Computed values

PBEsol predicts that CsSeO4 [I41/amd] has a unit-cell edge length a of 5.714 Å and a unit-cell edge length c of 14.60 Å.
PBEsol predicts that the point defect Cl_Br in Ag2BrI [R3m] (substituted fraction x = 1/7) has a unit-cell edge length a of 4.448 Å, a unit-cell edge length c of 21.67 Å, an average bond length at the dopant site (4 nearest neighbors) of 2.593 Å and a relative change in volume per atom of -0.855 %.
PBEsol predicts that the point defect Fe_Co in intermetallic AlCo [P-6m2] (substituted fraction x = 1/18) has a unit-cell edge length a of 2.708 Å, a unit-cell edge length c of 3.747 Å, an average bond length at the dopant site (12 nearest neighbors) of 2.576 Å and a relative change in volume per atom of 0.075 %.
r2SCAN predicts that the point defect B_Si (site 4 of 4) in SnSi4Ge5 [Cm] (substituted fraction x = 1/12) has a unit-cell edge length a of 13.15 Å, a cell length b of 3.945 Å, a unit-cell edge length c of 9.703 Å, an average bond length at the dopant site (4 nearest neighbors) of 2.143 Å and a relative change in volume per atom of -2.768 %.
PBEsol predicts that the point defect O_N in indium gallium aluminum nitride (InGaAl2N4) [P-42m] (substituted fraction x = 1/16) has a unit-cell edge length a of 4.570 Å, a unit-cell edge length c of 4.572 Å, an average bond length at the dopant site (4 nearest neighbors) of 2.045 Å and a relative change in volume per atom of 0.930 %.
PBEsol gives Al substituting for Si (site 4 of 5) in GeSi5N8 [Pm] (10% Al) a unit-cell edge length a of 7.715 Å, a cell length b of 2.954 Å, a unit-cell edge length c of 7.730 Å, an average bond length at the dopant site (4 nearest neighbors) of 1.823 Å and a relative change in volume per atom of 1.645 %.
PBE predicts that aluminum gallium sulfide (AlGaS3) [R3c] has a unit-cell edge length a of 6.139 Å, a unit-cell edge length c of 16.63 Å, a mass density of 3.542 g cm⁻³, a mean NN distance of 2.398 Å and an average bond length from Al to its 6 closest atoms of 2.433 Å.
PBEsol gives Be substituting for B in InBNSb [P3m1] (1 in 9) a unit-cell edge length a of 3.602 Å, a unit-cell edge length c of 6.139 Å, a mean dopant–nearest-neighbour distance of 1.627 Å and a relative change in volume per atom of 0.609 %.
r2SCAN predicts that the point defect Si_B in chalcopyrite CuBS2 (substituted fraction x = 1/8) has a unit-cell edge length a of 5.025 Å, a unit-cell edge length c of 9.131 Å, an average bond length at the dopant site (4 nearest neighbors) of 2.148 Å and a relative change in volume per atom of 2.565 %.
PBEsol predicts that Fe substituting for Ge in MgGeN2 [P3m1] (under +2% of biaxial strain in the (0001) plane (on the ordered crystal's own axes), 1 in 9) has a unit-cell edge length a of 3.273 Å, a unit-cell edge length c of 5.272 Å, a mean dopant–nearest-neighbour distance of 1.723 Å and a relative change in volume per atom of -0.827 %.
r2SCAN predicts that Ge5Si3 [P3m1] has a unit-cell edge length a of 3.936 Å and a unit-cell edge length c of 25.85 Å.
PBE predicts that the point defect Cl_Se in HgZnSSe [R3m] (14.3% Cl doping) has a unit-cell edge length a of 4.169 Å, a unit-cell edge length c of 20.55 Å, an average bond length at the dopant site (4 nearest neighbors) of 2.846 Å and a relative change in volume per atom of 2.436 %.
r2SCAN gives LaYO3 (lanthanum yttrium oxide) [R32] a unit-cell edge length a of 6.031 Å and a unit-cell edge length c of 15.27 Å.
PBE gives F substituting for O in marcasite LiO2 [Pnnm] (1 in 16) a unit-cell edge length a of 4.040 Å, a cell length b of 4.956 Å, a unit-cell edge length c of 2.735 Å, a mean dopant–nearest-neighbour distance of 1.514 Å and a relative change in volume per atom of 2.387 %.
In experiments on Au5Sn (R32), a = 5.092, c = 14.333 Å (diffraction). PBE predicts that ζ′-Au5Sn has a unit-cell edge length a of 5.154 Å and a unit-cell edge length c of 14.78 Å.
PBE gives Al4P3As [R3m] a unit-cell edge length a of 3.932 Å, a unit-cell edge length c of 38.54 Å, a mass density of 2.663 g cm⁻³, a mean NN distance of 2.393 Å and a minimum nearest-neighbour distance of 2.384 Å.